First-principles data

Formula; Symmetry; Functional; Mean atomic volume [Å³/atom]; lab value
U2Sb2BiAs; P-4m2; PET-OMat-S (machine-learned potential); 26.4; -
L12 CrPt₃; Pm-3m; r²SCAN; 14.8; volume = 14.52 Å³/atom (diffraction)
Cu2AlGaO4; Imm2; GGA-PBEsol; 10.4; -
CeScSb; I4/mmm; MACE-MPA-0 (machine-learned potential); 27.5; -
LaPd₄In₂; I4/mmm; r²SCAN; 19.3; -
V5Cu; P2/m; HSE; 12.9; -
Pd₈Si₂P; C2/m; r²SCAN; 14.3; -
Ag2InGaS4; C2/m; GGA-PBEsol; 21.7; -
Bi₂LaAlO₆; R3; r²SCAN; 14.4; -
Mo₂CrRuN₄; P-3m1; MACE-MPA-0 (machine-learned potential); 9.5; -
Ta2WC3; I4/mmm; GGA-PBEsol; 10.7; -
YAl₃O₆; C2/c; r²SCAN; 10.7; -
HfCo₂P₂; P-3m1; PET-OMat-S (machine-learned potential); 13.9; -
Hf₂Nb₂SeS₃Te₄; P1; r2SCAN+D3(BJ); 25.2; -
Zr₄C₂SbS; P-6m2; PET-OMat-S (machine-learned potential); 16.8; -
VNi₈; I4/mmm; r²SCAN; 10.6; -